First-principles data

[LDA] C12O12Ru4S4 (No. 217) (remark: doubtful): hole conductivity effective mass (directional harmonic mean) = 6.191 m_e
[TASK] CaTiO3 (P4/mbm): hole conductivity effective mass (directional harmonic mean) = 1.167 m_e, median of the optical transition energies = 7.004 eV
[rVV10] C8H32B6CrO2 (No. 14), at a pressure of 6 GPa (remark: not the ground state; doubtful: the run may have ended in a false, metastable or unconverged electronic or spin state): hole conductivity effective mass (directional harmonic mean) = 7.629 m_e
[r²SCAN] Zr3Si5C8 (No. 156): hole conductivity effective mass (directional harmonic mean) = 0.388 m_e
[SCAN] CaPb2SnTe3S (No. 6) (remark: doubtful): hole conductivity effective mass (directional harmonic mean) = 0.139 m_e
[r2SCAN+D3(BJ)] ZrS3 (No. 11), strained +4.5% in shear between [001] and [010]: hole conductivity effective mass (directional harmonic mean) = 0.794 m_e, E_strained − E_unstrained = 2.673 meV/atom, shearing stress = 0.891 GPa; vs measured: unstrained ZrS3 (P21/m): hole mass 0.49 m_e (along a, nano-ARPES)
[r2SCAN+D4] C4H4N2O3 (No. 2), at a pressure of 6 GPa: hole conductivity effective mass (directional harmonic mean) = 2.440 m_e
[HSEsol] C10H8Cl2CuI2N2 (No. 2), +1.5% strain along the [100] axis, no transverse cell relaxation: hole conductivity effective mass (directional harmonic mean) = 1.536 m_e, largest local spin magnetic moment μ_spin = 0.658 μB
[r2SCAN+D3(BJ)] ordered Ga0.625Al0.375Se0.875S0.125 (No. 156), at a pressure of 2 GPa: hole conductivity effective mass (directional harmonic mean) = 0.460 m_e
[PBEsol] ordered K0.5Li0.5NbO3 (No. 38): hole conductivity effective mass (directional harmonic mean) = 1.571 m_e
[rev-vdW-DF2] AsS3F (No. 7), keeping the PS3F lattice: hole conductivity effective mass (directional harmonic mean) = 0.391 m_e
[rSCAN] wurtzite CdS (P63mc): hole conductivity effective mass (directional harmonic mean) = 0.389 m_e; vs measured: hole mass 0.8 m_e (density-of-states)
[N12] C8H8N18O8 (P-1), +1% biaxial strain in the (001) plane: hole conductivity effective mass (directional harmonic mean) = 5.953 m_e
[GLLB-SC] In5AlP6 (Pm), +2.25% biaxial strain in the (010) plane, other dimensions held: hole conductivity effective mass (directional harmonic mean) = 0.209 m_e
[TASK] ZnTe (No. 181), at a pressure of 4 GPa: hole conductivity effective mass (directional harmonic mean) = 0.331 m_e; vs measured: ZnTe (F-43m) at ambient pressure: hole mass 0.6 m_e (300 K)
[r2SCAN+D3(BJ)] ScO2 (C2/m), +2.4% biaxial strain in the (001) plane: hole conductivity effective mass (directional harmonic mean) = 1.607 m_e, E_strained − E_unstrained = 11.13 meV/atom, average in-plane normal stress (+ tensile, − compressive) = 6.805 GPa
[r²SCAN] SrSiO3 (No. 221), (001) plane strained biaxially by -1% (remark: doubtful): hole conductivity effective mass (directional harmonic mean) = 0.908 m_e
[r2SCAN+D4] C8H6N2O2Se4 (P-1): hole conductivity effective mass (directional harmonic mean) = 0.524 m_e
[AM05] alpha-Mg2C3, at a pressure of 12 GPa: hole conductivity effective mass (directional harmonic mean) = 1.173 m_e, median of the optical transition energies = 4.755 eV
[PBEsol] Al2Ga4SbPAs4 (No. 8): hole conductivity effective mass (directional harmonic mean) = 0.132 m_e, G_VRH = 40.40 GPa, isotropic Young's modulus in the Voigt–Reuss–Hill (VRH) scheme = 101.3 GPa, ν_H = 0.253, estimated Vickers hardness (empirical correlation) = 6.100 GPa
[LDA] Rb2HgSnSe4 (No. 121): hole conductivity effective mass (directional harmonic mean) = 0.565 m_e, G_VRH = 14.85 GPa, isotropic Young's modulus in the Voigt–Reuss–Hill (VRH) scheme = 37.59 GPa, C11 = 46.12 GPa, C12 = 14.75 GPa
[PBEsol] AuPbSeF (No. 129): hole conductivity effective mass (directional harmonic mean) = 0.349 m_e, G_VRH = 24.80 GPa, isotropic Young's modulus in the Voigt–Reuss–Hill (VRH) scheme = 66.91 GPa, C11 = 116.8 GPa, C12 = 66.71 GPa
[optPBE-vdW] GeCO4 (No. 82) (remark: doubtful): hole conductivity effective mass (directional harmonic mean) = 2.997 m_e
[rev-vdW-DF2] SiH3Cl (Cmc21), at 1 GPa (remark: doubtful): hole conductivity effective mass (directional harmonic mean) = 1.308 m_e
[PBEsol+U] PbZn2O3 (No. 71), at a pressure of 10 GPa: hole conductivity effective mass (directional harmonic mean) = 0.576 m_e
[r²SCAN] Na2TlAsO4 (No. 121), keeping the Na2TlPO4 lattice: hole conductivity effective mass (directional harmonic mean) = 1.304 m_e
[LDA] 3R-WS2: hole conductivity effective mass (directional harmonic mean) = 0.731 m_e; vs measured: WS2 (single layer, P63/mmc): hole mass 0.4 m_e (monolayer, film, 110 K, ARPES)
[AK13] PTeF3 (No. 31), at a pressure of 8 GPa: hole conductivity effective mass (directional harmonic mean) = 0.924 m_e
[SOGGA] Pb2In2O5 (Immm) (remark: doubtful): hole conductivity effective mass (directional harmonic mean) = 1.958 m_e
[r2SCAN-L] Sb4Se2S3 (No. 15): hole conductivity effective mass (directional harmonic mean) = 0.264 m_e, median of the optical transition energies = 3.316 eV
[r²SCAN] InGa3Al3As7 (R3m): hole conductivity effective mass (directional harmonic mean) = 0.240 m_e
[rVV10] C12H6N2O2S (P21/c), at 6 GPa (remark: doubtful: the cell isn't fully relaxed): hole conductivity effective mass (directional harmonic mean) = 2.381 m_e